Compound	Symmetry	System	Functional	Remark	Result	measured
Zr₄CN₃	#166	-2.4% (0001) biaxial strain	DFT-PBEsol	-	electronic DOS in a window of about ±0.2 eV centered on the Fermi energy 0.275 states/eV per atom; strain-induced change in total energy 22.57 meV/atom; average in-plane normal stress (+ tensile, − compressive) -12.76 GPa	-
HfSi₃O₈	#3	+1.5% (001) biaxial strain	HSE06@PBE	-	theoretical smallest direct gap 6.504 eV	-
Nb₅N₆	#193	+2% (112̄0) biaxial strain	PET-MAD-S 1.6 (machine-learned potential)	-	strain-induced change in total energy 13.81 meV/atom; average in-plane normal stress (+ tensile, − compressive) 9.720 GPa	-
EuAl₂Si₂	#164	-	DFT-PBE	-	maximum atom-resolved spin moment 6.498 μB	-
olivine-type magnesium thioaluminate	-	+2.25% (010) biaxial strain	DFT-PBEsol	-	strain-induced change in total energy 8.316 meV/atom; average in-plane normal stress (+ tensile, − compressive) 3.094 GPa	-
GeSi₇	#8	input geometry with Cm symmetry	SevenNet-0 (machine-learned potential)	-	energy per atom referenced to the P1 structure 0.00 meV/atom	-
CuCo₂Ni	#25	sheared by +3.38% between the [100] and [001] axes	DFT-PBE	-	theoretical band gap 0.00 eV	-
HfMoS₄	-	atomically thin sheet	DFT-r2SCAN	doubtful: the k-points may have missed a band edge, or a crossing of bands	electron affinity χ 6.30 eV	-
Nb₂MoReS₈	#25	+1.6% strain along [100], no Poisson relaxation	GFN1-xTB (tight binding)	-	electronic DOS in a window of about ±0.4 eV centered on the Fermi energy 0.369 states/eV per atom; strain-induced change in total energy 1.797 meV/atom; stress along the uniaxial loading direction (positive for tension) 2.041 GPa	-
CdMgS₂	#156	-	PBE0@PBE	-	theoretical smallest direct gap 3.547 eV	-
TiMoS2Se2	P-6m2	-	DFT-r2SCAN	-	electronic DOS in a window of about ±0.2 eV centered on the Fermi energy 0.307 states/eV per atom	-
Ge₃SnS₂Te₂	#123	P = 2 GPa	DFT (LDA)	-	mean atomic volume 23.0 Å³/atom	-
CdHgS₂	#31	-	DFT-HSE06	-	theoretical band gap 0.81 eV	-
HfSnS4	-	sheet	PET-OMat-S (machine-learned potential)	-	formation enthalpy -0.94 eV per atom	-
CoIrSi₂	#4	-	PET-OMat-S (machine-learned potential)	-	lowest ω_opt(Γ) (< 0 if imaginary) 86.44 cm^-1	-
Ta₂Nb₄C₃	#164	-	DFT-PBE	-	formation enthalpy -0.59 eV per atom	-
HfTiRuN₃	#156	-	PET-OMAD-S (machine-learned potential)	-	K0 259 GPa	-
rubidium niobate	#221	-	DFT-PBE	-	mean atomic volume 13.5 Å³/atom	RbNbO3 (P-1): volume 17.27 Å³/atom (diffraction)
Mg₂PCl	#160	-	MACE-MPA-0 (machine-learned potential)	without LO-TO splitting	highest phonon wavenumber at q = 0 (without LO–TO splitting) 376 cm^-1	-
HfWO₄	#123	-	DFT-PBE	-	K0 274 GPa	-
Sn₂S₃Se	#156	-	PBE+D3(BJ)	-	mean atomic volume 23.4 Å³/atom	-
AuLaSSe	#38	P = 1 GPa	DFT-PBEsol	-	unit-cell edge length a 3.925 Å; b 3.888 Å; c 11.67 Å; mass density 8.338 g/cc; average nearest-neighbor distance ⟨dNN⟩ 2.691 Å; ⟨d⟩ from the La site to its 8 NNs 3.010 Å	-
SnSb₂O₆	#146	+0.5% uniaxial strain parallel to [112̄0]	PBE+D3(BJ)	-	me* 1.31 m_e	-
MgNiCl₄	-	atomically thin sheet	r2SCAN+rVV10	-	electron affinity χ 5.06 eV	-
CrVO₃	#161	-	rev-vdW-DF2	-	electronic DOS in a window of about ±0.2 eV centered on the Fermi energy 0.729 states/eV per atom; spin polarization near the Fermi level 91.34 %; maximum atom-resolved spin moment 2.954 μB	-
Cs₄HFBr₂	#65	-	SevenNet-0 (machine-learned potential)	-	lowest ω_opt(Γ) (< 0 if imaginary) -120.5 cm^-1	-
Ga₂Al₅As₇	#5	ordered, space group C2, 48% unlike pairs	mBJ	doubtful	me* 0.39 m_e	-
Sb₂Te₂S	#160	-	MACE-MPA-0+D3(BJ) (machine-learned potential)	-	formation enthalpy -0.19 eV per atom	-
ScTiIr₆B	#216	-	DFT-PBE	-	mean atomic volume 14.2 Å³/atom	-
Ti₅Nb	#47	-2.4% (010) biaxial strain	DFT-PBE	doubtful	strain-induced change in total energy 2.192 meV/atom	-
MgHgAsBr	#156	-	DFT (LDA)	-	formation enthalpy -0.48 eV per atom	-
ZrHfSiGe	Pmm2	-	DFT-PBE	-	electronic DOS in a window of about ±0.2 eV centered on the Fermi energy 0.372 states/eV per atom	-